Calculated properties

Formula; Symmetry; System; Method; Remark; Result; observed
bromellite (BeO); -; ε_biax = -1.5% in the (0001) plane; DFT-PBEsol; -; "transverse wave speed c_T in a polycrystalline solid 7.169 km s⁻¹; θ_D from elastic constants 1253 K"; "unstrained BeO (P63mc): Debye temperature = 1180 K (calorimetric); unstrained BeO (ZnO structure, P63mc): transverse speed of sound = 7.35 km/s (polycrystal)"
orthorhombic PtSi; Pmma, orthorhombic; -; DFT-PBEsol; -; volume per atom 14.3 A^3/atom; PtSi (Pnma): volume = 14.95 Å³/atom (diffraction)
SeZn; -; ε_biax = +1% in the (111) plane; Stillinger-Weber (force field); -; min. optical phonon freq. at Γ (imag. as negative) 333.3 cm-1; -
rhombohedral BeSe₂Zn; R3m, rhombohedral; ε_biax = +1% in the (0001) plane; PBE0@PBE; -; theoretical minimum direct band gap 4.105 eV; -
tetragonal AlBP₂; P4̄m2, tetragonal; -2.25% biaxial strain parallel to (110), zero out-of-plane strain; DFT (LDA); without LO-TO splitting; top zone-centre optical mode 707 cm-1; -
c-BN; -; at 4 GPa; DFT (LDA); -; hole eff. mass (directional harmonic avg.) 0.523 m0; -
trigonal Al₂NP; P3m1, trigonal; -; DFT-PBEsol; -; volume per atom 14.9 A^3/atom; -
Pt; Fm-3m; -; DFT-r2SCAN; -; "lattice parameter a 3.944 angstrom; density ρ 21.12 g/cm³; average nearest-neighbor distance 2.789 angstrom; average distance from Pt to its 12 nearest neighbors 2.789 angstrom"; a = 3.924 Å (cubic), density = 21.45 g/cm³ (native platinum)
tetragonal Al₃Co; P4/mmm, tetragonal; -; DFT-PBEsol; -; "lattice parameter a 2.731 angstrom; lattice constant c 7.441 angstrom; density ρ 4.186 g/cm³; average nearest-neighbor distance 2.520 angstrom"; -
alpha-quartz O₂Si; -; -; PBE+D3(BJ); doubtful; hole eff. mass (directional harmonic avg.) 3.305 m0; -
brucite (H₂MgO₂); -; ε_biax = +2% in the (0001) plane; HSE06@PBE; -; theoretical energy gap 6.19 eV; -
rock-salt CZr; -; -; DFT-PBEsol; -; "average DOS within approximately ±0.2 eV of the Fermi level 0.153 states/eV per atom; avg. Fermi velocity v_F 5.633 10⁵ m/s; free-carrier plasma energy averaged over all directions 3.211 eV; (ρλ)_avg over directions 30.50 10⁻¹⁶ Ω m²"; -
magnesite (MgCO3); R-3c; -; DFT-PBE; -; hole eff. mass (directional harmonic avg.) 3.341 m0; -
β-AlCo; -; -; revTPSS; -; average DOS within approximately ±0.4 eV of the Fermi level 0.396 states/eV per atom; -
zinc-blende Sn₀.₅Ge₀.₅; -; ε_biax = -0.8% in the (001) plane; DFT-r2SCAN; -; volume per atom 28.5 A^3/atom; -
cubic Ca₃NSb; Pm3̄m, cubic; -; DFT (LDA); -; theoretical energy gap 0.33 eV; -
B2 AlIr; Pm3̄m, cubic; at 10 GPa; DFT-PBE; doubtful; average DOS within approximately ±0.2 eV of the Fermi level 0.256 states/eV per atom; -
ZrTi2TaN4; P4mm; -; DFT-PBEsol; -; formation energy -1.68 eV atom⁻¹; -
CsCl-type AuY; -; -; DFT-PBEsol; -; "C44 37.16 GPa; free-carrier plasma energy averaged over all directions 5.388 eV; (ρλ)_avg over directions 11.75 10⁻¹⁶ Ω m²; isotropic Poisson ratio (VRH) 0.349; longitudinal sound velocity v_l (polycrystalline) 3.625 km s⁻¹; transverse wave speed c_T in a polycrystalline solid 1.747 km s⁻¹"; -
OZn; -; at 7.5 GPa; DFT-PBE; -; conduction-band effective mass 0.17 m0; OZn (wurtzite, P63mc) at ambient pressure: electron mass = 0.28 m_e (isotropic)
trigonal ordered AlP₀.₅As₀.₅; P3m1, trigonal; -; GW (G0W0 from PBE); -; theoretical minimum direct band gap 2.782 eV; -
rhombohedral AsBGaSb; R3m, rhombohedral; +2.4% biaxial strain parallel to (0001), zero out-of-plane strain; DFT (LDA); -; "strain energy 14.74 meV atom⁻¹; mean in-plane normal stress in the tension-positive convention 4.700 GPa"; -
rock-salt SrTe; -; at 2 GPa; DFT-PBE; -; hole eff. mass (directional harmonic avg.) 0.345 m0; -
tetragonal ordered Rb₀.₅Na₀.₅Br; P4/mmm, tetragonal; -; DFT-PBEsol; doubtful: the cell and its end members may not have kept one structure; ΔH_mix relative to NaBr (Fm3̄m) and RbBr (Fm3̄m) 74.95 meV atom⁻¹; -